Benchmark for K3Nb(O2)4 (I-42m)

### Highest zone-center phonon (calculated without LO-TO splitting)
| source | value | notes |
|---|---|---|
| GGA-PBE | 882.5 cm⁻¹ | calculated |
| r2SCAN meta-GGA | 911 cm⁻¹ | calculated |
| GGA-PBEsol | 911.1 cm⁻¹ | calculated |
| expt. | 840 cm⁻¹ | powder, room-temperature Raman |

### Lattice constant a
| source | value | notes |
|---|---|---|
| r2SCAN meta-GGA | 6.815 Å | calculated |
| GGA-PBEsol | 6.792 Å | calculated |
| GGA-PBE | 6.899 Å | calculated |
| expt. | 6.79 Å | K3CrO8 type |
| expt. | 6.803 Å | powder X-ray diffraction |

### Lattice constant c
| source | value | notes |
|---|---|---|
| GGA-PBEsol | 7.768 Å | calculated |
| GGA-PBE | 8.067 Å | calculated |
| r2SCAN meta-GGA | 7.752 Å | calculated |
| expt. | 7.88 Å | K3CrO8 type |